First-principles data

InMgBi [P4/nmm, No. 129]; PBEsol; Hill-averaged shear modulus G_H 8.56 GPa; VRH Young's modulus 23.72 GPa; elastic constant C11 49.09 GPa; elastic constant C12 36.64 GPa; elastic constant C13 17.84 GPa; elastic constant C33 68.09 GPa
BaAl4 [Fmmm, No. 69]; PBEsol; Hill-averaged shear modulus G_H 32.20 GPa; VRH Young's modulus 80.93 GPa; maximum zone-centre vibrational frequency of the computational cell 348.3 cm^-1; Voigt-Reuss-Hill Poisson ratio ν_VRH 0.257; polycrystalline longitudinal sound velocity 5.263 km/s; polycrystalline shear wave velocity 3.011 km/s
CaC6 [Pm-3m, No. 221]; MACE-MPA-0 (machine-learned potential); Hill-averaged shear modulus G_H 23.57 GPa; VRH Young's modulus 68.72 GPa; elastic constant C11 384.2 GPa; elastic constant C12 214.1 GPa; elastic constant C44 5.99 GPa; Voigt-Reuss-Hill Poisson ratio ν_VRH 0.458
LaYRu6B4 [P6/mmm, No. 191]; PET-OMAD-S (machine-learned potential); Hill-averaged shear modulus G_H 85.27 GPa; VRH Young's modulus 226.2 GPa; elastic constant C11 325.1 GPa; elastic constant C12 192.6 GPa; elastic constant C13 140.9 GPa; elastic constant C33 352.2 GPa
AlB3P4 [P-43m, No. 215]; PET-OMAD-S (machine-learned potential); Hill-averaged shear modulus G_H 87.57 GPa; VRH Young's modulus 215.3 GPa; maximum zone-centre vibrational frequency of the computational cell 692.2 cm^-1; mixing energy relative to BP and AlP in the F-43m structure 249.1 meV per atom; Voigt-Reuss-Hill Poisson ratio ν_VRH 0.229; empirical Vickers hardness estimate 13.22 GPa
CaBe2As2 [P-3m1, No. 164]; PET-OMAD-S (machine-learned potential); Hill-averaged shear modulus G_H 47.44 GPa; VRH Young's modulus 116.7 GPa; elastic constant C11 152.7 GPa; elastic constant C12 30.18 GPa; elastic constant C13 34.68 GPa; elastic constant C33 142.4 GPa
GaAlSb2 [P-4m2, No. 115]; PBEsol; Hill-averaged shear modulus G_H 30.31 GPa; VRH Young's modulus 76.45 GPa; elastic constant C11 99.36 GPa; elastic constant C12 21.51 GPa; elastic constant C13 39.13 GPa
Sc3InC [Pm-3m, No. 221], at the lattice parameters of Ti3InC; PBEsol; Hill-averaged shear modulus G_H 136.2 GPa; VRH Young's modulus 340.0 GPa; elastic constant C11 445.5 GPa; elastic constant C12 114.9 GPa; elastic constant C44 119.6 GPa; Voigt-Reuss-Hill Poisson ratio ν_VRH 0.248
NaInF2 [R-3m, No. 166]; PBEsol; Hill-averaged shear modulus G_H 19.85 GPa; VRH Young's modulus 52.53 GPa; elastic constant C11 58.76 GPa; elastic constant C12 34.92 GPa; elastic constant C13 29.89 GPa; elastic constant C33 178.8 GPa
AlH3 [R-3c], +1% biaxial strain in the (10-10) plane; PBEsol; Hill-averaged shear modulus G_H 47.85 GPa; VRH Young's modulus 100.1 GPa; strain energy E_s 0.080 meV per atom; average in-plane stress (tensile positive) 1.233 GPa; Voigt-Reuss-Hill Poisson ratio ν_VRH 0.046
Li3Cu [Pm-3m, No. 221]; PET-OMat-S (machine-learned potential); Hill-averaged shear modulus G_H 7.13 GPa; VRH Young's modulus 19.19 GPa; elastic constant C11 23.77 GPa; elastic constant C12 19.15 GPa; elastic constant C44 14.46 GPa; Voigt-Reuss-Hill Poisson ratio ν_VRH 0.345
zinc blende MgSe; PBEsol; Hill-averaged shear modulus G_H 15.12 GPa; VRH Young's modulus 41.04 GPa; elastic constant C11 59.22 GPa; elastic constant C12 42.48 GPa; elastic constant C44 22.44 GPa; maximum zone-centre vibrational frequency of the computational cell 314.8 cm^-1
β-cristobalite SiO2 [I-42d, No. 122], (110) plane strained biaxially by -4.5%; PBEsol; Hill-averaged shear modulus G_H 24.84 GPa; VRH Young's modulus 57.82 GPa; strain energy E_s 16.49 meV per atom; average in-plane stress (tensile positive) -3.857 GPa; Voigt-Reuss-Hill Poisson ratio ν_VRH 0.164; vs measured: unstrained SiO2 (P3121): shear modulus 44.3 GPa (295 K, Voigt-Reuss-Hill average of measured elastic constants); unstrained SiO2 (amorphous): Young's modulus 75 GPa (fibre), Poisson's ratio 0.17 (glass)
rorisite (CaFCl); PBEsol; Hill-averaged shear modulus G_H 29.68 GPa; VRH Young's modulus 76.27 GPa; elastic constant C11 107.4 GPa; elastic constant C12 36.36 GPa; elastic constant C13 46.07 GPa
La2S3 [P-3m1, No. 164]; PET-OMAD-S (machine-learned potential); Hill-averaged shear modulus G_H 16.57 GPa; VRH Young's modulus 45.21 GPa; elastic constant C11 84.83 GPa; elastic constant C12 56.58 GPa; elastic constant C13 42.74 GPa; elastic constant C33 60.81 GPa
rock salt LiI; PBEsol; Hill-averaged shear modulus G_H 15.07 GPa; VRH Young's modulus 37.03 GPa; elastic constant C11 42.76 GPa; elastic constant C12 12.69 GPa; elastic constant C44 15.10 GPa; maximum zone-centre vibrational frequency of the computational cell 173.1 cm^-1; vs measured: shear modulus 10.89 GPa (rock salt, single crystal, 295 K, Hill average of single-crystal constants, ultrasonic pulse), Young's modulus 27.45 GPa (NaCl structure, polycrystal, 298 K, Voigt-Reuss-Hill average of single-crystal constants, from single-crystal elastic constants), C11 28.5 GPa (NaCl type, 298 K, adiabatic), C12 14 GPa (NaCl type, 298 K, adiabatic), C44 13.5 GPa (single crystal, 298 K)
MgTe [Cmc2_1, No. 36]; PET-OMAD-S (machine-learned potential); Hill-averaged shear modulus G_H 11.45 GPa; VRH Young's modulus 31.09 GPa; Voigt-Reuss-Hill Poisson ratio ν_VRH 0.357; polycrystalline longitudinal sound velocity 3.694 km/s; polycrystalline shear wave velocity 1.740 km/s; Debye temperature derived from elastic moduli 181.1 K
cubic perovskite CsCdF3 [Pm-3m]; PBEsol; Hill-averaged shear modulus G_H 26.45 GPa; VRH Young's modulus 69.64 GPa; elastic constant C11 113.3 GPa; elastic constant C12 38.29 GPa; elastic constant C44 20.86 GPa; vs measured: shear modulus 28.04 GPa (cubic perovskite, 298 K, Hill average of single-crystal elastic constants, ultrasonic pulse), C11 107.8 GPa (elastic wave velocities), C12 40.5 GPa (elastic wave velocities), C44 25 GPa (elastic wave velocities)
cubic Sr2Si [Fm-3m]; PBEsol; Hill-averaged shear modulus G_H 18.22 GPa; VRH Young's modulus 45.67 GPa; elastic constant C11 66.97 GPa; elastic constant C12 12.87 GPa; elastic constant C44 13.91 GPa
antifluorite Li2O; PBE; Hill-averaged shear modulus G_H 66.41 GPa; VRH Young's modulus 156.1 GPa; elastic constant C11 201.9 GPa; elastic constant C12 19.20 GPa; elastic constant C44 53.54 GPa; vs measured: Young's modulus 140 GPa (ceramic), C11 202 GPa (300 K, inelastic neutron scattering), C12 21.5 GPa (300 K, inelastic neutron scattering), C44 67 GPa
TlBiS2 [R-3m, No. 166], pressurized to 2 GPa; PBEsol; Hill-averaged shear modulus G_H 26.82 GPa; VRH Young's modulus 69.50 GPa; elastic constant C11 98.40 GPa; elastic constant C12 31.94 GPa; elastic constant C13 44.81 GPa; elastic constant C33 72.27 GPa
GaAl2P2N [I-4m2, No. 119]; PET-OMat-S+D3(BJ) (machine-learned potential); Hill-averaged shear modulus G_H 61.27 GPa; VRH Young's modulus 154.1 GPa; elastic constant C11 210.4 GPa; elastic constant C12 45.33 GPa; elastic constant C13 78.80 GPa; elastic constant C33 135.8 GPa
Zr2RuSi [P63/mmc]; PET-MAD-S 1.6 (machine-learned potential); Hill-averaged shear modulus G_H 29.87 GPa; VRH Young's modulus 83.12 GPa; elastic constant C11 133.2 GPa; elastic constant C12 114.1 GPa; elastic constant C13 118.8 GPa; elastic constant C33 218.9 GPa
GaBP2 [P-4m2]; PBEsol; Hill-averaged shear modulus G_H 81.05 GPa; VRH Young's modulus 197.8 GPa; elastic constant C11 234.8 GPa; elastic constant C12 37.88 GPa; elastic constant C13 73.11 GPa
BN [F-43m]; PBE; Hill-averaged shear modulus G_H 381.5 GPa; VRH Young's modulus 852.6 GPa; elastic constant C11 779.4 GPa; elastic constant C12 167.3 GPa; elastic constant C44 442.1 GPa; vs measured: shear modulus 410 GPa (zincblende, ceramic, resonance ultrasound spectroscopy with micromechanics correction), Young's modulus 850 GPa (cubic, ceramic, 298 K), C11 820 GPa, C12 190 GPa, C44 480 GPa
Ca3PCl3 [Pm-3m]; PET-MAD-S 1.6 (machine-learned potential); Hill-averaged shear modulus G_H 29.43 GPa; VRH Young's modulus 71.40 GPa; elastic constant C11 98.17 GPa; elastic constant C12 13.08 GPa; elastic constant C44 22.92 GPa; Voigt-Reuss-Hill Poisson ratio ν_VRH 0.213
WC-type ZrTe; PBEsol; Hill-averaged shear modulus G_H 62.97 GPa; VRH Young's modulus 157.5 GPa; elastic constant C11 144.6 GPa; elastic constant C12 62.98 GPa; elastic constant C13 89.20 GPa; elastic constant C33 205.8 GPa
rock salt AgBr [Fm-3m, No. 225]; PBEsol; Hill-averaged shear modulus G_H 10.47 GPa; VRH Young's modulus 29.46 GPa; elastic constant C11 78.05 GPa; elastic constant C12 39.71 GPa; elastic constant C44 6.82 GPa; maximum zone-centre vibrational frequency of the computational cell 134.6 cm^-1; vs measured: shear modulus 8.8 GPa, Young's modulus 24.7 GPa, C11 56.3 GPa (cubic, single crystal, 298 K), C12 33 GPa (single crystal, 293 K, ultrasonic), C44 7.2 GPa (rock-salt, single crystal, 300 K)
HfNbC2 [P4/mmm], 1 + 1 superlattice; rev-vdW-DF2; Hill-averaged shear modulus G_H 205.5 GPa; VRH Young's modulus 493.8 GPa; Voigt-Reuss-Hill Poisson ratio ν_VRH 0.201; polycrystalline longitudinal sound velocity 7.273 km/s; polycrystalline shear wave velocity 4.448 km/s; Debye temperature derived from elastic moduli 642.1 K
AgHF2 [R-3m, No. 166]; PBE; Hill-averaged shear modulus G_H 4.99 GPa; VRH Young's modulus 14.32 GPa; elastic constant C11 41.07 GPa; elastic constant C12 30.71 GPa; elastic constant C13 35.01 GPa
rock salt KF, pressurized to 15 GPa; PBE; Hill-averaged shear modulus G_H 23.20 GPa; VRH Young's modulus 64.30 GPa; elastic constant C11 208.3 GPa; elastic constant C12 36.27 GPa; elastic constant C44 5.46 GPa; vs measured: KF (Fm-3m) at ambient pressure: Young's modulus 41 GPa, C12 14.6 GPa (single crystal, 300 K); KF (cubic, Fm-3m) at ambient pressure: C11 64.9 GPa (single crystal, 295 K), C44 12.32 GPa (single crystal, 295 K); KF (rocksalt, Fm-3m) at ambient pressure: shear modulus 17 GPa
BaAlGeH [P3m1, No. 156]; PET-OMAD-S (machine-learned potential); Hill-averaged shear modulus G_H 35.46 GPa; VRH Young's modulus 84.98 GPa; elastic constant C11 114.7 GPa; elastic constant C12 31.29 GPa; elastic constant C13 23.64 GPa; elastic constant C33 59.28 GPa